Computed values

Q: What does a hybrid's calculation of manganese's light (HSE06 ΔSCF on r2SCAN+U's structure, scaled to measurement) give for PbSb2O6-type CaSb2O6?
A: The Mn²⁺ emission energy is 2.474 eV.

Task: estimate the a hybrid's calculation of manganese's light (HSE06 ΔSCF on r2SCAN+U's structure, scaled to measurement) result for ilmenite-type ZnGeO3 (R-3).
Answer: Mn²⁺ emission energy 1.921 eV

Q: What does a hybrid's calculation of manganese's light (HSE06 ΔSCF on r2SCAN+U's structure, scaled to measurement) give for cubic MgZrF6?
A: The Mn²⁺ emission energy is 2.172 eV.

Q: What does a hybrid's calculation of manganese's light (HSE06 ΔSCF on r2SCAN+U's structure, scaled to measurement) give for MgCdBr4 (R-3m) (ion: Mn2+, site: Mg)?
A: The Mn²⁺ emission energy is 1.992 eV.

Q: What does a hybrid's calculation of manganese's light (HSE06 ΔSCF on r2SCAN+U's structure, scaled to measurement) give for thortveitite-type Mg2P2O7?
A: The Mn²⁺ emission energy is 1.927 eV.

Q: What does a hybrid's calculation of manganese's light (HSE06 ΔSCF on r2SCAN+U's structure, scaled to measurement) give for Mg4Al6O13 (I-43m)?
A: The Mn²⁺ emission energy is 2.401 eV.

Q: What does a hybrid's calculation of manganese's light (HSE06 ΔSCF on r2SCAN+U's structure, scaled to measurement) give for Ca2(Se2O5)(SeO3) (P-1)?
A: The Mn²⁺ emission energy is 2.027 eV.

Task: estimate the a hybrid's calculation of manganese's light (HSE06 ΔSCF on r2SCAN+U's structure, scaled to measurement) result for Mg2SnS4 (Pnma).
Answer: Mn²⁺ emission energy 1.703 eV

Task: estimate the a hybrid's calculation of manganese's light (HSE06 ΔSCF on r2SCAN+U's structure, scaled to measurement) result for Li2MgF4 (P4122) (ion: Mn2+).
Answer: Mn²⁺ emission energy 1.99 eV

Task: estimate the a hybrid's calculation of manganese's light (HSE06 ΔSCF on r2SCAN+U's structure, scaled to measurement) result for KCaI3 (Cmcm).
Answer: Mn²⁺ emission energy 2.11 eV

Task: estimate the a hybrid's calculation of manganese's light (HSE06 ΔSCF on r2SCAN+U's structure, scaled to measurement) result for ZnBeO2 (I-42d).
Answer: Mn²⁺ emission energy 2.204 eV

Q: What does a hybrid's calculation of manganese's light (HSE06 ΔSCF on r2SCAN+U's structure, scaled to measurement) give for ZnBeGe2N4 (I-4)?
A: The Mn²⁺ emission energy is 2.016 eV.